DFT results

crystal, space group, system, observed, theory, remark, maximum zone-center phonon frequency (no LO-TO splitting) [1/cm]
hexagonal AuSn, "P6̄m2, No. 187", same cell size and shape as AuAl, -, N12, without LO-TO splitting, 205
Cu3BiS4, I-42m, -, -, r²SCAN, without LO-TO splitting, 296
Sc4Zn3Mg, R-3m, -, -, GGA-PBEsol, without LO-TO splitting, 287
tetragonal SrAu₄ZnIn, "I4̄m2, No. 119", -, -, HSE, without LO-TO splitting, 193
rhombohedral B₄PAs₂Sb, "R3m, No. 160", -, -, SevenNet-l3i5 (machine-learned potential), without LO-TO splitting, 724
tetragonal CaMgZn₂Al, "I4̄m2, No. 119", biaxially strained by -1.5% in the (001) plane, -, HSE, without LO-TO splitting, 270
orthorhombic HfRu₂TiO₈, "Cmmm, No. 65", -, -, GGA-PBEsol, without LO-TO splitting, 771
Ca3N2, P-3m1, -, -, GGA-PBEsol, without LO-TO splitting, 410
tetragonal SrPb₂Bi, "P4/mmm, No. 123", -, -, GGA-PBEsol, without LO-TO splitting, 126
cubic Fr₂BaSrF₆, "Fm3̄m, No. 225", "under biaxial strain of +2% in the (111) plane, other dimensions fixed", -, r²SCAN, without LO-TO splitting, 403
Ta6Cr2FeCo3, Immm, -, -, GGA-PBEsol, without LO-TO splitting, 276
rhombohedral Cd₄SSeTe₂, "R3m, No. 160", -, -, GGA-PBEsol, without LO-TO splitting, 264
orthorhombic YScSi₂, "Amm2, No. 38", same cell size and shape as YScGe₂, -, r²SCAN, without LO-TO splitting, 326
In4N3As, P3m1, -2.4% uniaxial strain along [0001], -, SOGGA, "doubtful: the k-mesh, or the interpolation on it, may be too coarse; without LO-TO splitting", 537
rhombohedral Ga₃AlN₃P, "R3m, No. 160", -, -, GGA-PBEsol, without LO-TO splitting, 587
Zn2Hg2SeTe3, P3m1, -2.4% biaxial strain in the (10-10) plane, -, SG4, without LO-TO splitting, 195
3R-CuAlO₂, -, "+1.6% [112̄0] uniaxial strain, lateral dimensions fixed", "unstrained CuAlO2 (delafossite, R-3m): highest zone-centre phonon 767 cm⁻¹ (powder, Raman spectroscopy)", r²SCAN, without LO-TO splitting, 763
CsLiHgTe2, I-4m2, -, -, GGA-PBEsol, without LO-TO splitting, 265
monoclinic K₂S₂O₅, "P2₁/m, No. 11", "under biaxial strain of -2.25% in the (001) plane, other dimensions fixed", -, GGA-PBEsol, without LO-TO splitting, 1160
rhombohedral Cs₄HgP₂, "R3̄m, No. 166", -, -, GGA-PBEsol, without LO-TO splitting, 321
monoclinic Co₂SbAsS₂, "P2₁, No. 4", -, -, r²SCAN, without LO-TO splitting, 394
monoclinic CsAlTe₂, "C2/c, No. 15", -, -, GGA-PBEsol, without LO-TO splitting, 353
trigonal MgYIr₂Ga₂, "P3̄m1, No. 164", -, -, MACE-MPA-0 (machine-learned potential), without LO-TO splitting, 259
hexagonal LiBaP, "P6̄m2, No. 187", -, -, PET-MAD-S 1.6 (machine-learned potential), without LO-TO splitting, 359